First-principles data

tetragonal Zn2V6CSe (P4/mmm, #123) by MACE-MPA-0 (machine-learned potential) (remark: without LO-TO splitting) -> maximum zone-center phonon frequency (no LO-TO splitting) 906 1/cm
tetragonal Mo2W2GeSi7 (P4mm, #99) by PET-OMat-S (machine-learned potential) -> ΔEf -0.35 eV per atom
hexagonal lanthanum(III) oxide (P6/mmm, #191), starting from the P321 structure by PBE (remark: without LO-TO splitting) -> maximum zone-center phonon frequency (no LO-TO splitting) 554 1/cm; vs experimental value: La2O3 (P-3m1): highest zone-centre phonon 408 cm⁻¹ (single crystal, Raman spectroscopy)
PtO2 (P63mc) by HSE06@PBE -> calculated minimum direct band gap 3.456 eV
monoclinic BiAlNb (Cc, #9) by PBE -> mean bond length between the Al site and its 4 nearest neighbours 2.881 angstrom
tetragonal TaHfO4 (I4_1/a, #88) by PBE -> crystallographic density Dx 10.49 g/cm^3, nearest-neighbor distance averaged over all atoms 2.009 angstrom, cell parameter a 5.091 angstrom, c 10.35 angstrom, d_min(Ta–any atom) 1.986 angstrom
cubic AgRbCsAsCl6 (F-43m, #216), in the CsRbAgSbCl6 lattice by LDA -> electron band mass 0.32 m0
rhombohedral AlB4Sb5 (R3m, #160) by PET-MAD-S 1.6 (machine-learned potential) -> ΔEf 0.31 eV per atom
fluorite-type cobalt disilicide, biaxially strained by +0.75% in the (001) plane by PET-OMAD-S (machine-learned potential) (remark: without LO-TO splitting) -> maximum zone-center phonon frequency (no LO-TO splitting) 337 1/cm
Ge2CoZnS4 (P4/mmm) by PET-OMat-S (machine-learned potential) -> V/N 23.0 Å3/atom
monoclinic ReVNb2 (P2/m, #10), +1% uniaxial strain parallel to [010] by PBEsol -> V/N 15.6 Å3/atom
trigonal Mg3H4O5 (P-3m1, #164), -2% uniaxial strain parallel to [1-100] by r2SCAN+D3(BJ) -> avg. transverse strain εT 0.415 %
triclinic KTlAs2F12 (P-1, #2) by PBEsol -> θD from the mean sound velocity 160.7 K
tetragonal Hf2SrBaO6 (P4/mmm, #123), biaxially strained by +3% in the (110) plane by PBEsol -> average in-plane stress (tensile positive) 9.110 GPa
BaCaCr2O6 (P4/mmm), -3% biaxial strain in the (001) plane by PBE (remark: not the ground state; doubtful) -> magnetic moment 0.40 μB/atom
rhombohedral ZnMg2 (R32, #155) by MACE-MPA-0 (machine-learned potential) -> ΔEf 0.00 eV per atom